Computed values

GaAl2N3 (Imm2), +1.5% uniaxial strain along [001] by rMGGAC (remark: doubtful: the run may have ended in a false, metastable or unconverged electronic or spin state) → calculated band gap Eg 3.95 eV [lab value: GaAl2N3 (alloy, P63mc): band gap 4.87 eV (film, optical transmittance and reflectance)]
K2SrIn (P4/mmm) by DFT-LDA → calculated band gap Eg 0.00 eV
CoNi5 (P4/mmm), -1.6% uniaxial strain along [110] by DFT (PBEsol) → atomic volume 10.3 A^3/atom
IrPtAl₂ (Fm3̄m, no. 225) by r2SCAN+rVV10 → formation enthalpy -0.91 eV/atom
Y₂Cu₃Si (R3̄m, no. 166) by HSE06 hybrid DFT → near-Fermi-level density of states (DOS, window half-width ≈ 0.2 eV) 0.453 states/eV per atom
AlGaN₂ (P4/mmm, no. 123), superlattice period 1 + 1 by DFT (PBEsol) → calculated band gap Eg 1.05 eV
wurtzite BP (P63mc), +2.25% biaxial strain in the (11-20) plane by GFN1-xTB (tight binding) (remark: without LO-TO splitting) → top zone-centre optical mode 770 1/cm [lab value: unstrained BP (zinc blende, F-43m): highest zone-centre phonon 794 cm⁻¹ (300 K, Raman scattering)]
NaGeCl₃ (R3c, no. 161), +2.25% biaxial strain parallel to (0001) by GAM → static k value 5.6
BaScSe₂ (R3̄m, no. 166) by HSE06 hybrid DFT → formation enthalpy -1.95 eV/atom
LiO₂Cl (Cmcm, no. 63) by rVV10 → atomic volume 13.9 A^3/atom [lab value: LiO2Cl (P42/ncm): volume 14.35 Å³/atom (293 K, diffraction)]
MnZn₃Te₄ (P4̄2m, no. 111) by revM11 → largest single-site spin moment (m_max) 4.536 Bohr magnetons
Hf2RuCu (Fm-3m), +0.8% uniaxial strain along [110] by MS-PBEl → near-Fermi-level density of states (DOS, window half-width ≈ 0.2 eV) 0.686 states/eV per atom, average electron speed at the Fermi level 3.772 10⁵ m/s